Simulation summary

Task: estimate the DFT (r2SCAN) result for triclinic Ti7V(CO3)16 (01-1) (space group No. 2).
Answer: surface formation energy 0.79 J m-2

Task: estimate the the study of a defect (r2SCAN, against HSE06's band edges) result for Ge on the Sb site (Ge_{Sb}) in triclinic NbSb3O8 (space group No. 1).
Answer: defect formation energy E_f (EF at midgap, most favorable chemical potentials) 1.93 eV

Q: What does DFT (PBEsol) give for ThCu2Ge2 (space group I4/mmm)?
A: The magnetic moment is 0.00 Bohr magnetons per atom.

Task: estimate the r2SCAN+rVV10 result for tetragonal La3Si6N11 (space group No. 100).
Answer: bulk modulus K 164 GPa

Q: What does DFT (r2SCAN) give for orthorhombic TmRuSi (space group No. 62)?
A: The ρ_calc is 9.57 g/cm^3, the decomposition energy (negative if stable) is -30 meV per atom and the total DOS at the Fermi energy is 0.73 per eV per atom.

Q: What does DFT (r2SCAN) give for hexagonal Mg2InN (space group No. 194)?
A: The ρ_calc is 4.35 g/cm^3, the decomposition energy (negative if stable) is 53 meV per atom, the cohesion energy is 3.22 eV/atom and the total DOS at the Fermi energy is 0.24 per eV per atom.

Task: estimate the DFT (r2SCAN) result for tetragonal Fe2Co5Si (space group No. 123).
Answer: volume per atom 11.1 Å3/atom

Q: What does the study of doping limits (r2SCAN+rVV10, against HSE06's band edges) give for monoclinic Cu2CdGeTe3S (space group No. 8)?
A: The n-type doping limit (E_CBM − EF) is 0.32 eV, the lowest Fermi level attainable by p-type doping, referenced to the VBM is -0.14 eV and the lower of the n-type and p-type doping limits is -0.14 eV.

Task: estimate the the study of a defect (r2SCAN, against HSE06's band edges) result for interstitial Cd in Ge3Si (space group P-4m2).
Answer: defect formation energy E_f (EF at midgap, most favorable chemical potentials) 3.68 eV and energy to form the interstitial from its elemental reservoir at a mid-gap Fermi level 3.68 eV

Q: What does DFT (r2SCAN) give for tetragonal Zn2SnS4 (101) (space group No. 121)?
A: The surface formation energy is 0.37 J m-2.

Task: estimate the DFT (r2SCAN) result for orthorhombic CsTaB2O6 (space group No. 31).
Answer: volume per atom 14.6 Å3/atom
In the lab, it shows a volume of 14.41 Å³/atom (diffraction).

Q: What does r2SCAN+rVV10 give for orthorhombic AgMgInSe3 (space group No. 20)?
A: The bulk modulus K is 52 GPa.